Calculated properties

Calculations on ordered GaTe0.75S0.25 (P1, #1) with rVV10 yield a calculated width of the largest electronic gap close to EF of 0.412 eV and a calculated E_LUMO − E_HOMO of 0.412 eV.
Calculations on a Ru-on-Ta substitution in ordered KTa0.5Nb0.5O3 (P4mm, #99) (substituted fraction x = 1/4) with DFT-PBE yield a calculated width of the largest electronic gap close to EF of 0.410 eV and a calculated E_LUMO − E_HOMO of 0.410 eV. Measurements on undoped KTa0.5Nb0.5O3 (alloy) find a band gap of 3.6 eV.
With HSE06@PBE, we obtain for Ga6As5Sb (R3, #146) a calculated width of the largest electronic gap close to EF of 0.843 eV and a calculated E_LUMO − E_HOMO of 0.843 eV.
Calculations on a neutral Ni vacancy (site 2 of 2) in Cs2Ni3Se4 (Fmmm) (36-atom cell) with DFT-HSE06 yield a calculated width of the largest electronic gap close to EF of 0.903 eV, a calculated E_LUMO − E_HOMO of 0.284 eV and a maximum atom-resolved spin moment of 0.240 Bohr magnetons.
With DFT-PBEsol, we obtain for LiZnPS4 (I-4, #82) a calculated width of the largest electronic gap close to EF of 2.597 eV and a calculated E_LUMO − E_HOMO of 2.597 eV. As measured, LiZnPS4 (I-4) has an optical gap of 3.38 eV (at an unstated temperature).
Calculations on Si substituting for Ga (site 2 of 3) in Ga6AsN5 (P31m) (1 in 18) with DFT-PBEsol yield a calculated width of the largest electronic gap close to EF of 0.778 eV and a calculated E_LUMO − E_HOMO of 0.000 eV.
With DFT-HSE06, we obtain for a neutral Te vacancy in a sheet of MoSTe (36-atom cell) a calculated width of the largest electronic gap close to EF of 1.201 eV and a calculated E_LUMO − E_HOMO of 1.201 eV.
With MS2, we obtain for ordered Ge0.3Si0.7 (Cm, #8) a calculated width of the largest electronic gap close to EF of 1.043 eV and a calculated E_LUMO − E_HOMO of 1.043 eV. In experiments on Ge0.3Si0.7 (alloy, amorphous), the optical gap is 1.5 eV (film, hydrogenated amorphous alloy).
With DFT-r2SCAN, we obtain for Rh2O3(II)-type In2O3 a calculated width of the largest electronic gap close to EF of 1.583 eV and a calculated E_LUMO − E_HOMO of 1.583 eV. In the lab, In2O3 (cubic, Ia-3) shows a band gap of 2.8 eV (direct).
Calculations on a Lu-on-Sc substitution in NaScO2 (I41/amd, #141) (substituted fraction x = 1/8) with DFT-PBEsol yield a calculated width of the largest electronic gap close to EF of 3.430 eV and a calculated E_LUMO − E_HOMO of 3.430 eV.
With DFT-r2SCAN, we obtain for As substituting for S (next to 1 Ca and 3 Cd) in CdHgCa2S4 (P3m1) (1 in 16) a calculated width of the largest electronic gap close to EF of 0.464 eV and a calculated E_LUMO − E_HOMO of 0.464 eV.
Calculations on a Cl-on-F substitution (next to 3 Ca, 6 F and 1 Pb) in Ca3PbF8 (Cmmm, #65) (substituted fraction x = 1/16) with DFT-PBE yield a calculated width of the largest electronic gap close to EF of 4.940 eV and a calculated E_LUMO − E_HOMO of 4.940 eV.
Calculations on a Ti-on-Y substitution (site 1 of 2) in ordered YIn0.5Ga0.5AlN3 (P1, #1) (16.7% Ti doping) with r2SCAN+D3(BJ)-ATM yield a calculated width of the largest electronic gap close to EF of 2.665 eV and a calculated E_LUMO − E_HOMO of 0.000 eV.
With DFT (LDA), we obtain for an In-on-Ga substitution (4-fold site) in inverse spinel MgGa2O4 (Imma, #74) (substituted fraction x = 1/16) a calculated width of the largest electronic gap close to EF of 2.493 eV and a calculated E_LUMO − E_HOMO of 2.493 eV.
With HSEsol, we obtain for ordered Ga0.5Al0.5N (P3m1, #156) a calculated width of the largest electronic gap close to EF of 4.041 eV and a calculated E_LUMO − E_HOMO of 4.041 eV.
With HSE06@PBE, we obtain for a neutral Al-on-Li antisite defect in α-LiAlO2 (64-atom host supercell) a calculated width of the largest electronic gap close to EF of 5.761 eV and a calculated E_LUMO − E_HOMO of 2.695 eV.
Calculations on an Al-on-C substitution in K2CaC2O6 (R-3m, #166) (12.5% Al doping) with DFT-r2SCAN (remark: doubtful: the moment doesn't fit the electron count, so bands are partly filled on this k-mesh) yield a calculated width of the largest electronic gap close to EF of 4.638 eV and a calculated E_LUMO − E_HOMO of 0.000 eV.
Calculations on Al2TaVO8 (Cm, #8) with HSE06+D3(BJ)-ATM yield a calculated width of the largest electronic gap close to EF of 3.726 eV and a calculated E_LUMO − E_HOMO of 3.726 eV.
Calculations on Sn substituting for Ga (site 2 of 2) in InGaAlAs3 (Cm) (1 in 6) with DFT-r2SCAN yield a calculated width of the largest electronic gap close to EF of 0.796 eV and a calculated E_LUMO − E_HOMO of 0.000 eV.
With DFT-PBE, we obtain for GaAlO3 (R3c) a calculated width of the largest electronic gap close to EF of 3.614 eV and a calculated E_LUMO − E_HOMO of 3.614 eV. As measured, GaAlO3 (alloy, R-3c) has a band gap of 6.45 eV (film, XPS energy-loss onset).
Calculations on a neutral missing P atom in SnPN3 (Amm2, #38) (30-atom host supercell) with r2SCAN0 (remark: doubtful) yield a calculated width of the largest electronic gap close to EF of 2.379 eV.
Calculations on a neutral Ga interstitial in ordered In0.2Ga0.8N (I-4, #82) (30-atom host supercell) with DFT-HSE06 yield a calculated width of the largest electronic gap close to EF of 0.832 eV, a calculated E_LUMO − E_HOMO of 0.536 eV, a total spin moment ms of the cell of 0.998 Bohr magnetons and a maximum atom-resolved spin moment of 0.146 Bohr magnetons. Measurements on In0.2Ga0.8N (alloy, P63mc) find a band gap of 2.58 eV (film, 51 nm, band-edge photoluminescence peak).
Calculations on a neutral missing Ga atom (site 7 of 8) in ordered GaSe0.875S0.125 (P1, #1) (32-atom host supercell) with MS2 yield a calculated width of the largest electronic gap close to EF of 1.135 eV and a calculated E_LUMO − E_HOMO of 0.000 eV.
With HSE06@PBE, we obtain for 2H-WSe2 a calculated width of the largest electronic gap close to EF of 1.308 eV and a calculated E_LUMO − E_HOMO of 1.308 eV. Experimentally, WSe2 (P63/mmc) has a band gap of 1.2 eV (layer-type).